First-principles data

compound & symmetry & system & expt. & theory & remark & result \\
\hline
GaCu$_2$Ca$_2$ (100) & No. 71 & 4.2 Å slab & - & r²SCAN & - & theoretical band gap 0.00 eV \\
MoCo6Al & P-6m2 & neutral Mo-on-Co antisite (site 2 of 2), 24-atom cell & - & PBEsol & - & average DOS within approximately ±0.4 eV of the Fermi level 1.273 states/eV per atom; spin polarization around the Fermi energy -4.64 %; net spin magnetic moment per cell 4.42 Bohr magnetons; largest atomic spin magnetic moment 0.685 Bohr magnetons \\
Al$_2$InAs$_3$ & No. 36 & neutral vacancy on the Al sublattice, supercell size: 36 atoms & - & r²SCAN+D3(BJ)-ATM & doubtful: the moment doesn't fit the electron count, so bands are partly filled on this k-mesh & net spin magnetic moment per cell 1.222 Bohr magnetons; largest atomic spin magnetic moment 0.341 Bohr magnetons \\
AgCuSc$_2$Sr$_2$Te$_6$ & No. 38 & - & - & HSE06 & - & theoretical band gap 1.08 eV \\
AlCo$_4$Mn$_2$Ge & No. 166 & - & - & PBEsol & - & a 3.987 Å; c lattice constant 19.54 Å \\
BeHgZn₃Te₅(1 0 0) surface & Imm2, no. 44 & film thickness 4.3 Å & - & N12 & - & theoretical lowest direct bandgap 1.780 eV \\
ZnCo$_4$ & No. 87 & - & - & HSE06 & - & average DOS within approximately ±0.2 eV of the Fermi level 0.395 states/eV per atom; spin polarization around the Fermi energy -45.86 %; largest atomic spin magnetic moment 1.955 Bohr magnetons \\
Ga$_2$Mg$_2$S$_2$Se$_3$ & - & two-dimensional crystal & - & HSE06 & - & ionisation energy 5.39 eV \\
Cu$_5$Pt$_6$ & No. 1 & Zn replacing Cu (site 4 of 5), substituted fraction x = 1/15 & - & r²SCAN & - & average DOS within approximately ±0.4 eV of the Fermi level 0.658 states/eV per atom \\
β-FeLiPO$_4$ & - & neutral P on the Li site, supercell size: 28 atoms & - & TM & - & theoretical energy gap between occupied and unoccupied states 0.132 eV \\
Cu$_2$O & No. 224 & Cr replacing Cu, substituted fraction x = 1/16 & undoped Cu2O (cuprite, Pn-3m): band gap 2.17 eV & GW (G₀W₀@r²SCAN) & - & theoretical largest eigenvalue gap in the neighborhood of the Fermi level 0.476 eV; theoretical energy gap between occupied and unoccupied states 0.476 eV \\
Pt$_4$Rh$_5$ & No. 139 & - & - & PBEsol & - & theoretical band gap 0.00 eV \\
PtSrH$_4$ (001) & No. 71 & 7.0 Å slab & - & HSEsol & - & theoretical band gap 2.95 eV \\
AlGa$_5$Co$_6$ & No. 65 & neutral vacancy on the Co sublattice (next to 1 Al and 7 Ga), supercell size: 36 atoms & - & r²SCAN & - & average outward displacement of the defect's nearest neighbors -0.091 Å; largest atomic shift in the host crystal 0.105 Å \\
perovskite YTiO3 & Pnma & Pt substituting for Ti, 1 in 8 & - & HSE06 & doubtful: the run may have ended in a false, metastable or unconverged electronic or spin state & theoretical energy gap between occupied and unoccupied states 0.000 eV; net spin magnetic moment per cell 4 Bohr magnetons; largest atomic spin magnetic moment 0.721 Bohr magnetons \\
Sn$_2$Ag$_4$Ba$_3$ (001) & No. 12 & 9.3 Å slab & - & r²SCAN+SOC & - & average DOS within approximately ±0.2 eV of the Fermi level 0.685 states/eV per atom \\
ordered CdS$_{0.125}$Se$_{0.125}$Te$_{0.75}$ & No. 160 & neutral vacancy on the Te sublattice (site 3 of 6), 48-site supercell, all Δμ = 0 relative to the elemental phases & - & HSE06 & - & E$_f$ 2.88 eV \\
Te4O9 & R-3 & Ir substituting for Te (6-fold site), 1 in 16 & - & LDA & doubtful: it includes the strain energy of another functional's geometry & substitutional energy 2.37 eV \\
MoVTaC$_2$ (11$\bar{2}$0) & No. 160 & 7.6 Å slab & - & r²SCAN+SOC & - & electron work function 3.90 eV \\
GaPtZr$_4$ (100) & No. 97 & 6.7 Å slab & - & r²SCAN & - & nearest-neighbor distance averaged over all atoms 2.742 Å; geometric slab thickness excluding atomic radii 4.800 Å; minimum nearest-neighbour distance 2.676 Å \\
CoNbB$_2$ (010) & No. 62 & 7.9 Å slab & - & rMS-RPBEl & - & average DOS within approximately ±0.2 eV of the Fermi level 0.537 states/eV per atom \\
famatinite Cu$_3$SbS$_4$ & - & Ta replacing Sb, substituted fraction x = 1/4 & - & r²SCAN & - & substitutional energy -2.77 eV \\
GaRhZr (10$\bar{1}$0) & No. 189 & 18.7 Å slab & - & vdW-DF2 & - & average DOS within approximately ±0.2 eV of the Fermi level 0.657 states/eV per atom \\
D019 SnTi$_3$ & - & - & a = 5.916, c = 4.764 Å (hexagonal D0_19, literature value) & r²SCAN & - & a 5.890 Å; c lattice constant 4.747 Å \\
BaPdTe & P63/mmc & neutral Te vacancy, 24-atom cell, from the pure elements & - & HSE06 & doubtful: it includes the strain energy of another functional's geometry & E$_f$ 4.38 eV \\
Co$_2$Rh$_3$La$_2$B$_4$ & No. 69 & neutral B on the Co site, 33-site supercell, all Δμ = 0 relative to the elemental phases & - & HSE06 & doubtful: it includes the strain energy of another functional's geometry & E$_f$ 1.65 eV \\
TiWHf$_2$O$_8$ (010) & No. 71 & 10.0 Å slab & - & HSE06 & doubtful: it includes the strain energy of another functional's geometry & γ$_{surf}$ 1.17 J m⁻² \\
LaRhSn & P-62m & (10-10) surface, 19.3 Å film & - & HSE06 & - & average DOS within approximately ±0.2 eV of the Fermi level 0.547 states/eV per atom \\
ordered W$_{0.5}$Mo$_{0.5}$S$_{0.25}$Te$_{1.75}$ & No. 156 & neutral vacancy on the Te sublattice (site 5 of 7), supercell size: 36 atoms & - & HSE06 & - & theoretical largest eigenvalue gap in the neighborhood of the Fermi level 0.328 eV; theoretical energy gap between occupied and unoccupied states 0.328 eV; net spin magnetic moment per cell 2 Bohr magnetons; largest atomic spin magnetic moment 0.703 Bohr magnetons \\
LiNbO3-type TaLiO$_3$ & - & Fe replacing Li, substituted fraction x = 1/8 & undoped TaLiO3 (R3c): band gap 4.7 eV & PBEsol & doubtful & theoretical largest eigenvalue gap in the neighborhood of the Fermi level 1.109 eV \\
Pt$_2$Ir (10$\bar{1}$0) & No. 164 & 7.2 Å slab & - & HSE06 & doubtful & average DOS within approximately ±0.2 eV of the Fermi level 0.776 states/eV per atom \\
GaInNAs (11$\bar{2}$0) & No. 160 & 3.7 Å slab & - & LDA & - & ionisation energy 5.39 eV \\